First-principles data

r²SCAN+rVV10 gives C18H12N4 (space group P-1) (P = 1 GPa) an average volume per atom of 10 Å3/atom. When C18H12N4 (P-1) at ambient pressure is measured, the volume is 11.19 Å³/atom (295 K, diffraction).
PBEsol predicts that BiCs2F6 (space group Fm-3m) has a bulk modulus of 13 GPa.
rev-vdW-DF2 predicts that niobium phosphide (space group I41md) has a bulk modulus of 189 GPa. Experimentally, it has a bulk modulus of 207 GPa (synchrotron XRD in a diamond anvil cell).
r2SCAN predicts that BaO6Sc2Sr3 (space group C2) (in the BaSr3La2O6 lattice) has a computed Eg of 0.0 eV.
r2SCAN gives CoGeHf (space group Pnma) (ε_biax = +1.2% in the (001) plane) a first-shell Co bond distance (max.) of 2.460 angstrom and an out-of-plane strain normal to (001) of -1.046 %.
vdW-DF3-opt2 predicts that MgSc3O (space group Cmcm) has an electronic DOS in a window of about ±0.2 eV centered on the Fermi energy of 0.807 states/eV per atom.
r²SCAN+rVV10 gives Ge2SeTe (space group P4/mmm) (+1% [110] uniaxial strain) a ⟨ε⊥⟩ of 0.005 %.
mTASK predicts that C3NbTa2V (space group Cm) (in the Ta2HfVC3 lattice) has an electronic DOS in a window of about ±0.2 eV centered on the Fermi energy of 0.405 states/eV per atom.
r2SCAN gives SrMgPd2Si2 (space group P-3m1) an electronic DOS in a window of about ±0.2 eV centered on the Fermi energy of 0.383 states/eV per atom.
rVV10 gives Nb3S4Se4Ti (space group P3m1) (P = 6 GPa) an average volume per atom of 19 Å3/atom.
SevenNet-0+D3(BJ) (machine-learned potential) gives Ag2CaCs2MgS4 (space group C222) (remark: without LO-TO splitting) a maximum zone-center phonon frequency (no LO-TO splitting) of 330 cm-1.
vdW-DF-C09 gives Bi2FeO6Sc (space group R-3) (remark: doubtful) an effective mass of electrons of 2.59 m0.
PBEsol predicts that CoRh2 (space group C2/m) (+1.5% [010] uniaxial strain) has an average volume per atom of 13 Å3/atom.
HSE06 gives La2SbSe (space group Fd-3m) an electronic DOS in a window of about ±0.4 eV centered on the Fermi energy of 0.319 states/eV per atom.
SevenNet-0 (machine-learned potential) gives Co3CuNb2 (space group R-3m) an average volume per atom of 13 Å3/atom.
PBEsol predicts that Bi2In5P2Sb (space group C2) (ε_biax = -0.75% in the (001) plane) has a strain energy Es of 1.083 meV per atom and a direction-averaged in-plane stress σip (positive for tension) of -0.591 GPa.
r2SCAN predicts that Ru3Co3Ni (space group I4mm) (-1.5% biaxial strain in the (001) plane) (remark: doubtful) has a strain energy Es of 3.254 meV per atom and a direction-averaged in-plane stress σip (positive for tension) of -3.265 GPa.
PBEsol predicts that NiPbY (space group P63/mmc) has a lowest Γ-point phonon frequency excluding acoustic modes (imaginary reported as negative) of -47.69 cm-1.
SG4 gives Al2As3Bi3Ga4 (space group P3m1) (remark: without LO-TO splitting) a maximum zone-center phonon frequency (no LO-TO splitting) of 310 cm-1.
mTASK predicts that F8O2PbTa2 (space group P-1) has a computed smallest direct gap of 6.195 eV.
LDA gives SSe3TaV (space group P3m1) a magnetic moment of 0.0 μ_B/atom.
HSE06 gives Cu3Ge2O6Zn (space group P4mm) (remark: doubtful) a magnetic moment of 0.2 μ_B/atom.
vdW-DF-C09 predicts that H8SrY2 (space group P4/mmm) has a bulk modulus of 42 GPa.
PBEsol predicts that HgCd5S2Te4 (space group P3m1) has an average volume per atom of 31 Å3/atom.
PBEsol predicts that Hf2Ir (space group I4/mcm) has a heat of formation of -0.7 eV per atom.
HSEsol predicts that SeS (space group P1) (at 6 GPa) has a computed Eg of 1.6 eV.
PBEsol predicts that TiZr7 (space group Immm) (in the ScZr7 lattice) has a computed Eg of 0.0 eV.
HSE06 gives Pb3SnHgSe5 (space group R3m) a computed smallest direct gap of 0.667 eV.
rev-vdW-DF2 predicts that NbPtS6Sn (space group P3m1) has an electronic DOS in a window of about ±0.2 eV centered on the Fermi energy of 0.274 states/eV per atom.
PBEsol gives AgAl6Co6Cu2 (space group Fmmm) an electronic DOS in a window of about ±0.4 eV centered on the Fermi energy of 0.733 states/eV per atom, a spin polarisation near the Fermi level of -49.38 % and a maximum site-projected spin moment of 1.197 Bohr magnetons.
r2SCAN gives HfN4Ti2Y (space group P2/m) a mean bond length between the Y site and its 6 nearest neighbours of 2.330 angstrom.
SCAN+rVV10 gives Fe4NbPt2Ta (space group P4/mmm) (FM spin arrangement) a magnetic moment of 0.7 μ_B/atom.